lanthanum oxybromide (LaOBr) in No. 129 by PBE (remark: it relaxed far from the starting structure) => lattice constant a 4.086 Å, lattice constant c 8.845 Å; vs expt.: a = 4.145, c = 7.359 Å (PbFCl type)
CdCl2-type NiCl2 in R-3m by BLYP (remark: it relaxed far from the starting structure; of the electrons alone, at long wavelengths) => refractive index 1.71, birefringence 0.600
Rb$_{4}$Ge(P$_{2}$S$_{6}$)$_{2}$ in No. 15 by r2SCAN+D4 => volume 27.4 Å³ per atom; vs expt.: volume = 27.35 Å³/atom (293 K, diffraction)
ZnCr2O4 in Fd-3m by LDA (remark: the highest polar mode's) => TO phonon at Γ 630 cm⁻¹